compound & space group & case & functional & remark & volume per atom [Å³ per atom] & measured \\
\hline
Cu$_{3}$AsS$_{4}$ & Pmn2$_{1}$ & (001) in-plane biaxial strain of -1.5% & PET-MAD-S 1.6 (machine-learned potential) & - & 17.7 & unstrained Cu3AsS4 (Pmn21): volume 18.46 Å³/atom (diffraction) \\
scandium platinum antimonide (Sc$_{5}$PtSb$_{3}$) & P6$_{3}$/mcm & (0001) in-plane biaxial strain of +3% & MACE-MPA-0 (machine-learned potential) & - & 22.6 & - \\
ordered In$_{0.75}$Al$_{0.25}$Sb & Cm & (010) in-plane biaxial strain of +2% & PET-OMat-S+D3(BJ) (machine-learned potential) & - & 34.3 & - \\
ordered TlGeCl$_{1.5}$Br$_{1.5}$ & P$\bar{4}$m2 & - & GGA-PBEsol & - & 29.1 & - \\
lead iron tin oxide (PbFe$_{2}$SnO$_{6}$) & R3 & -0.8% uniaxial deformation along [0001] & GGA-PBEsol & - & 11.8 & - \\
fcc Y & Fm-3m & - & revTPSS & - & 31.7 & Y (P63/mmc): volume 33.01 Å³/atom (diffraction) \\
intermetallic Fe$_{4}$RhCo$_{3}$ & P4/mmm & 9 GPa & r²SCAN & - & 11.5 & - \\
AgInOS & R3m & - & MACE-MPA-0 (machine-learned potential) & - & 16.9 & - \\
intermetallic CaPt$_{2}$Al$_{9}$ & P6/mmm & (0001) in-plane biaxial strain of +1% & GGA-PBE & - & 19.3 & - \\
ordered Sn$_{0.2}$Si$_{0.8}$ & Cm & - & GFN1-xTB (tight binding) & - & 23.6 & - \\
6H-SiC & P6$_{3}$mc & +3% uniaxial deformation along [0001] & Tersoff (force field) & - & 10.6 & unstrained SiC (6-layer polytype, P63mc): volume 10.36 Å³/atom (diffraction) \\
WSiC$_{2}$ & P3m1 & - & r²SCAN & - & 11.5 & - \\
ordered Ta$_{0.2}$Nb$_{0.8}$C & C2/m & - & PET-OMat-S (machine-learned potential) & - & 11.4 & - \\
L12 Ni$_{3}$Pd & Pm$\bar{3}$m & - & GGA-PBE & - & 12.1 & - \\
Sc2YN3 & P-3m1 & - & MACE-MPA-0 (machine-learned potential) & - & 12.6 & - \\
AgCuO & Cmme & +2% uniaxial strain along [001] & GGA-PBE & - & 16.1 & - \\
TaNb3O8 & Cmmm & - & r²SCAN & - & 11.8 & - \\
Mg2CdZn5O8 & Cm & - & r²SCAN & - & 12.4 & - \\
tantalum oxide (Ta$_{2}$O$_{5}$) & I4/mmm & - & SevenNet-0 (machine-learned potential) & - & 19.3 & Ta2O5 (Pmmm): volume 12.73 Å³/atom (diffraction) \\
rutile IrO$_{2}$ & - & 8 GPa & GGA-PBEsol & - & 10.3 & IrO2 (P42/mnm) at ambient pressure: volume 10.68 Å³/atom (diffraction) \\
CdMgSTe & R3m & - & GGA-PBEsol & - & 28.3 & - \\
CMoNTi₂W & #44 & under biaxial strain of +1% in the (001) plane & GGA-PBE & - & 12.8 & - \\
ordered MoS$_{0.5}$Se$_{1.5}$ & P$\bar{3}$m1 & P$\bar{3}$m1 configuration, 5% heteroatomic pairs & PBE+D3(BJ) & - & 19.1 & - \\
rhenium boride (ReB) & Cmcm & - & r2SCAN+rVV10 & - & 10.1 & - \\
ZrSnS$_{3}$Se & P3m1 & (0001) in-plane biaxial strain of -1.2% & PBE+D3(BJ) & - & 22.6 & - \\
BaSrTi2O6 & R3m & - & MACE-MPA-0+D3(BJ) (machine-learned potential) & - & 12.6 & - \\
hafnium telluride (HfTe$_{2}$) & Fd$\bar{3}$m & - & GGA-PBEsol & - & 29.5 & - \\
intermetallic CaPb$_{2}$ & P6$_{3}$/mmc & (0001) in-plane biaxial strain of -3% & PET-OMat-S (machine-learned potential) & doubtful: it relaxed to a cell whose proportions differ from the given one's by over 8% & 31.4 & - \\
YLu3Ni4Sb4 & P-43m & - & GGA-PBEsol & - & 19.9 & - \\
Ta2CrV2N5 & P3m1 & - & GGA-PBEsol & - & 9.3 & - \\
calcium copper oxide (CaCuO$_{2}$) & P4/mmm & (001) in-plane biaxial strain of +1.2% & GGA-PBE & - & 12.4 & - \\
CsCl-type AgLa & - & - & GGA-PBEsol & - & 26.4 & volume 26.58 Å³/atom (diffraction) \\